DFT results

PBE gives Ag2Cs2Te4Ti in P4_2/nnm a volume of 37 Å³ per atom.
r²SCAN predicts that AsCrFSr in P4/nmm has a volume of 19 Å³ per atom.
r²SCAN gives PbZrO3 (lead(II) zirconate) in Amm2 a volume of 15 Å³ per atom. In experiments on PbZrO3 (Amm2), the volume is 14.36 Å³/atom (diffraction).
r²SCAN gives EuTl3 in Pm-3m a volume of 29 Å³ per atom. In experiments on it, the volume is 26.26 Å³/atom (diffraction).
r2SCAN+rVV10 predicts that Br2GeLu2 in R-3m has a volume of 27 Å³ per atom.
r²SCAN gives Co3Ni7Si2 in P-3m1 a volume of 11 Å³ per atom.
PBE gives B15Mo4Ti in P-6m2 a volume of 9 Å³ per atom.
r2SCAN+U predicts that MoO5SiSr in C2/c has a volume of 13 Å³ per atom.